{"compound": "Mg4STe2Se", "space_group": "Pm", "method": "HISS", "computed band gap [eV]": 2.82}
{"compound": "Ba2CdO3", "space_group": "P-3m1", "method": "DD-RSH-CAM", "computed band gap [eV]": 3.97}
{"compound": "ditantalum silicide", "space_group": "P-3m1", "system": "-1% biaxial strain in the (10-10) plane", "method": "HISS", "computed band gap [eV]": 0.00, "measured": "unstrained Ta2Si (I4/mcm): band gap 0 eV (metallic, no gap)"}
{"compound": "AlGaB2Sb4", "space_group": "Cm", "method": "HISS+SOC", "computed band gap [eV]": 0.76}
{"compound": "Ba2SrSiCl2", "space_group": "Immm", "method": "MN12-SX", "remark": "doubtful: the gap is so narrow that the bands may be crossed or inverted", "computed band gap [eV]": 0.08}
{"compound": "lanthanum oxybromide", "space_group": "P4/nmm", "method": "PBEsol", "computed band gap [eV]": 3.63, "measured": "optical gap 5.35 eV (powder, diffuse reflectance edge)"}
{"compound": "chalcopyrite BeSiAs2", "space_group": "I-42d", "method": "RS-DDH", "computed band gap [eV]": 1.61}
{"compound": "Ga3In3Ba4Si2", "space_group": "Imm2", "method": "r2SCAN", "computed band gap [eV]": 0.00}
{"compound": "CdMgSTe", "space_group": "P3m1", "system": "+1% uniaxial strain along [0001], other dimensions held", "method": "r2SCAN", "computed band gap [eV]": 1.11}
{"compound": "ThLi2K2O4", "space_group": "C2/m", "method": "LDA+SOC", "computed band gap [eV]": 2.79}
{"compound": "cadmium metastannate", "space_group": "Cmcm", "system": "on the lattice of SrSnO3", "method": "r2SCAN+rVV10", "computed band gap [eV]": 0.76, "measured": "unstrained CdSnO3 (Pnma): band gap 3.0 eV (powder)"}
{"compound": "TiNH", "space_group": "F-43m", "method": "TASK", "computed band gap [eV]": 0.89}
{"compound": "Hg7Se6Te", "space_group": "R3m", "system": "at 1.5 GPa", "method": "HSE12", "computed band gap [eV]": 0.00}
{"compound": "zinc-blende Si0.5Ge0.5", "system": "at 4.5 GPa", "method": "GFN1-xTB (tight binding)", "computed band gap [eV]": 0.23, "measured": "Si0.5Ge0.5 (alloy, amorphous): optical gap 1.43 eV (film, hydrogenated a-Si,Ge:H, about 50 at.% Ge, magnetron sputtered, Tauc plot)"}
{"compound": "BiLaO2Br2", "space_group": "P4mm", "system": "on the lattice of LaBiO2Cl2", "method": "DD-r2SCANH", "computed band gap [eV]": 3.59}
{"compound": "AlIn3P3Sb", "space_group": "R3m", "system": "+1.12% shear strain between [0001] and [11-20]", "method": "revTPSS", "computed band gap [eV]": 0.00}
{"compound": "BaGaSb", "space_group": "P3m1", "method": "HSE06", "computed band gap [eV]": 0.40}
{"compound": "Tl5P3S3", "space_group": "Pmm2", "method": "HSE06", "computed band gap [eV]": 0.27}
{"compound": "PbAuAs", "space_group": "R3m", "method": "r2SCAN", "computed band gap [eV]": 0.27}
{"compound": "GaCd2Pd", "space_group": "Fmmm", "method": "HSE06", "computed band gap [eV]": 0.00}
{"compound": "CrCoGe", "space_group": "P63/mmc", "method": "HISS", "remark": "doubtful: it relaxed to a cell whose proportions differ from the given one's by over 8%", "computed band gap [eV]": 0.00}
{"compound": "BiBa4AsO8", "space_group": "Cmmm", "method": "HSE06", "computed band gap [eV]": 2.61}
{"compound": "BaPd2Sb", "space_group": "R-3m", "method": "HSE06", "computed band gap [eV]": 0.00}
{"compound": "Ta2Nb2CN3", "space_group": "Pmm2", "method": "HSE06", "computed band gap [eV]": 0.00}
{"compound": "GaAuZr", "space_group": "C2/m", "method": "PBEsol", "computed band gap [eV]": 0.00}
{"compound": "Ta2Se5", "space_group": "Cmmm", "method": "HSE06", "computed band gap [eV]": 0.00}
{"compound": "HgZn2CdSSe3", "space_group": "Cm", "method": "PBEsol", "computed band gap [eV]": 0.31}
{"compound": "TiLa2SrO6", "space_group": "R-3", "system": "on the lattice of CaLa2TiO6", "method": "r2SCAN+rVV10", "computed band gap [eV]": 3.81}
{"compound": "Li3Sc3Ag3Al2Ga", "space_group": "Imm2", "system": "+1% biaxial strain in the (001) plane", "method": "PBEsol", "computed band gap [eV]": 0.00}
{"compound": "LiInAs", "space_group": "P-3m1", "method": "SCAN+rVV10", "remark": "doubtful: the cell isn't fully relaxed", "computed band gap [eV]": 0.18}
{"compound": "PdBa2H4", "space_group": "I4/mmm", "method": "HSE06", "computed band gap [eV]": 2.15}
{"compound": "Ir4Sb4Se3S", "space_group": "R3", "system": "on the lattice of Ir4Bi4Se3S", "method": "M06", "computed band gap [eV]": 2.83}